tetragonal Al2Co2La (No. 139); DFT (r2SCAN); shear modulus G: 41 GPa; Young's modulus: 100 GPa
MgWO4 (P-1); DFT (r2SCAN); density: 5.72 g/cm3; energy relative to the most stable decomposition products: 57 meV atom⁻¹; cohesive energy per atom: 6.10 eV atom⁻¹ [experimental value: MgWO4 (P2/c): density 6.89 g/cm³]
monoclinic Nb5O30V7 (No. 6); r2SCAN+rVV10; magnetic moment: 0.00 μ_B/atom
Ca12Gd5ZrTiTa5O36 (P-1); DFT (r2SCAN) (remark: the magnetic order is undecided); magnetic moment: 0.58 μ_B/atom
Ba (Im-3m), (310) surface; DFT (r2SCAN); work function Φ: 2.28 eV [experimental value: Ba (bcc, Im-3m): work function 2.5 eV (photoelectric)]
orthorhombic Cu2O (No. 39); r2SCAN+U; atomic volume: 13.3 Å³/atom [experimental value: Cu2O (Pn-3m): volume 12.97 Å³/atom (diffraction)]
monoclinic Na2O10Sr4 (No. 12); hybrid DFT (HSE06); calculated Eg^dir: 4.80 eV; calculated band gap including spin-orbit coupling: 4.56 eV
rhombohedral Al3C3Y (No. 160); DFT (r2SCAN); shear modulus G: 131 GPa; Young's modulus: 311 GPa
cubic Co16Fe8SiSn7 (No. 225); DFT (r2SCAN); formation enthalpy: -0.09 eV atom⁻¹
rhombohedral B6Si (No. 166); DFT (r2SCAN); degree of elongation of the equilibrium particle shape: 1; equilibrium crystal shape (ECS) flatness: 1.16; Wulff area ratio A_{hkl}/A_total for the dominant form: 41 %; weighted surface energy γ̄ (Wulff shape): 1.68 J/m2; E_form (5 nm NP): 0.172 eV atom⁻¹; Wulff shape sphericity Ψ: 0.93
Cu3MoAsSe3 (Cm); DFT (r2SCAN) (remark: another defect is cheaper); minimum swap energy ΔE_swap over pairs of unlike atoms: 1.97 eV
CdI (P-3m1), neutral Cd vacancy, Cd-rich; r2SCAN+rVV10; defect formation enthalpy ΔHf: 0.79 eV